Computed values

Task: estimate the DFT (LDA) result for an ultrathin sheet of tolbachite (copper dichloride) (3 layers thick).
Answer: maximum local spin moment 0.458 μB

Task: estimate the DFT-PBEsol result for a (001) slab of alpha-TeVO₄ (6.0 Å thick film).
Answer: maximum local spin moment 0.673 μB

Task: estimate the DFT-r2SCAN result for a (100) slab of tetragonal Ge3 Ru4 V1 (No. 139) (10.6 Å thick film).
Answer: maximum local spin moment 0.000 μB

Task: estimate the DFT-PBEsol result for a Nb_Hf center (site 2 of 2) in tetragonal Hf3 O8 Zr1 (No. 121) (1 of 12 replaced) (remark: doubtful: differences from other cells or methods may come from unequal k-meshes, smearings or other settings).
Answer: maximum local spin moment 0.524 μB

Task: estimate the PBEsol+U result for monoclinic Al1 Fe1 La2 O6 (No. 12).
Answer: maximum local spin moment 4.280 μB

Q: What does WC give for a neutral Rbᵢ center in trigonal Br6 Ge1 Rb1 Sb1 (No. 149) (supercell size: 27 atoms) (remark: doubtful: the cell's symmetry or starting geometry may have kept it from a lower structure)?
A: The maximum local spin moment is 0.573 μB.

Task: estimate the HSEsol result for Ir substituting for Ti in LiNbO3-type ZnTiO3 (R3c) (1 in 8) (remark: doubtful: differences from other cells or methods may come from unequal k-meshes, smearings or other settings).
Answer: maximum local spin moment 0.584 μB

Q: What does DFT-HSE06 give for a (001) film of NiGaO3 (about 9 Å thick ({0001} on the underlying hexagonal axes))?
A: The maximum local spin moment is 1.712 μB.

Task: estimate the vdW-DF2 result for double perovskite LiLa₂RuO₆ (remark: not the ground state).
Answer: maximum local spin moment 1.911 μB
In the lab, it shows an ordered moment of 2.2 μB (powder, for Ru, neutron diffraction).

Q: What does rev-vdW-DF2 give for a sheet of CdMn2Br6 (C2/m) (1 layer)?
A: The maximum local spin moment is 4.405 μB.

Q: What does DFT-r2SCAN give for monoclinic Cl1 H4 I1 O2 V1 (No. 8) (remark: not the ground state)?
A: The maximum local spin moment is 2.570 μB.

Task: estimate the v2-sregTM result for a (001) slab of tetragonal Cl1 Nd1 Te1 (No. 129) (8.0 Å thick film).
Answer: maximum local spin moment 2.891 μB

Q: What does DFT-PBEsol give for a neutral Ba_Mn center in tetragonal As2 Ba2 Mn1 O2 Zn2 (No. 139) (supercell size: 36 atoms) (remark: doubtful)?
A: The maximum local spin moment is 3.549 μB.

Task: estimate the DFT-r2SCAN result for a (001) slab of tetragonal protactinium(IV) chloride (No. 141) (13.1 Å thick film).
Answer: maximum local spin moment 1.071 μB

Q: What does r2SCAN+rVV10 give for double perovskite Ca₂FeOsO₆ (remark: doubtful: the moment doesn't fit the electron count, so bands are partly filled on this k-mesh)?
A: The maximum local spin moment is 4.024 μB.

Q: What does DFT-HSE06 give for a (0001) slab of hexagonal neptunium(III) chloride (No. 176) (8.4 Å thick film)?
A: The maximum local spin moment is 3.932 μB.

Q: What does DFT-HSE06 give for Cu2InO4 (I41/a)?
A: The maximum local spin moment is 0.643 μB.

Q: What does DFT-r2SCAN give for a (100) slab of orthorhombic Ba1 Co1 Nd2 O5 (No. 71) (3.7 Å thick film)?
A: The maximum local spin moment is 2.871 μB.

Task: estimate the r2SCAN+rVV10 result for a (010) slab of double perovskite Sc₂MnNiO₆ (8.0 Å thick film) (remark: not the ground state).
Answer: maximum local spin moment 2.642 μB

Task: estimate the DFT-r2SCAN result for trigonal O8 Re2 V1 (No. 164).
Answer: maximum local spin moment 2.187 μB

Task: estimate the HSE12s result for monoclinic Ni7 Zn3 (No. 12).
Answer: maximum local spin moment 0.973 μB

Q: What does LDA+U+SOC give for hexagonal Cs1 I3 Ni1 (No. 194) (remark: not the ground state)?
A: The maximum local spin moment is 1.448 μB and the largest magnitude of the atomic orbital moment μL is 0.128 μB.

Task: estimate the HISS result for KMoPO5Cl (P4/nmm).
Answer: maximum local spin moment 0.515 μB
In experiments on KMoPO5Cl (C2/m), the ordered moment is 0.54 μB (for Mo, 1.5 K, neutron powder diffraction).

Q: What does r2SCAN+D3(BJ) give for the (001) surface of VTaO4 (P21/c) (5.0 Å film)?
A: The maximum local spin moment is 1.553 μB.